First-principles data

HSE06 hybrid DFT gives zinc blende beryllium sulfide (space group #216) a calculated least direct gap of 6.78 eV.

HSE06 hybrid DFT gives Pb4Sn2TaAsO13 (space group #4) a calculated least direct gap of 2.58 eV.

r2SCAN+rVV10 predicts that ScAlCO (space group #186) has a volume of 11.5 Å³/atom. Experiment gives ScAlCO (R-3m) a volume of 11.55 Å³/atom (293 K, diffraction).

DFT (PBEsol) predicts that the (10-13) facet of strontium nickel germanide SrNi2Ge (space group #194) (no spin) has a surface energy of 1.22 J/m2.

self-consistent phonons (a learned potential corrected by r2SCAN+U, on DFT's structure as the potential relaxed it when warm) gives the manganese iron oxide Mn2FeO3 (space group #12) a vibrational free energy at 300 K by SCPH in a potential corrected to r2SCAN+U of 19.2 meV per atom, a volume at 300 K by SCPH in a potential corrected to r2SCAN+U of 10.88 Å³ per atom and an anharmonicity σ at 300 K by SCPH in a potential corrected to r2SCAN+U of 0.29.

r2SCANh predicts that Ti2PoO6 (space group C2/c) has a static dielectric constant of 43.3.

r2SCAN+rVV10, harmonic gives KSiB3 (space group #166) a lowest optical phonon at Γ (negative if imaginary) by r2SCAN of 172 cm⁻¹, a highest phonon at Γ without the LO shift by r2SCAN of 1036 cm⁻¹, a lowest phonon among the waves that double the cell (negative if imaginary) by r2SCAN of 118 cm⁻¹, a most imaginary phonon (negative, or 0 if there is none) by r2SCAN of 0 cm⁻¹, a top of the phonon spectrum by r2SCAN of 1036 cm⁻¹ and a mean phonon frequency by r2SCAN of 499 cm⁻¹.

r2SCAN meta-GGA predicts that GdFeNiCu (space group R3m) (remark: the magnetic order is undecided) has a largest atomic moment of 7.34 μB, a magnetisation of 0.86 T, a size of the spin polarisation at Fermi level of 47 % and a lead of parallel spins over the best other order of -55 meV per magnetic atom.

r2SCAN meta-GGA predicts that the terbium rhenium germanide TbRe4Ge2 (space group #65) has a spread of the superconducting gap over the Fermi surface in r2SCAN of 74 %, a coherence length without defects in r2SCAN of 47 nm, a London penetration depth without defects of 74 nm, a product of λ and the phonons' mean square energy in r2SCAN of 197 meV² and a logarithmic mean energy of the phonons that couple in r2SCAN of 11.6 meV.

Meep, on PBEsol predicts that β-Ta3Ge (gap: HSE06) has a mask's difference in best focus between two pitches of 5.9 nm and a contrast of the mask's dense lines of 95.3 %.

r2SCAN meta-GGA gives the lutetium scandium molybdenum carbide LuScMo2C4 (space group #164) a magnetic moment of 0.00 μB/atom.

HSE06+D3 predicts that AlSi8S (space group #164) has a calculated band gap of 1.13 eV.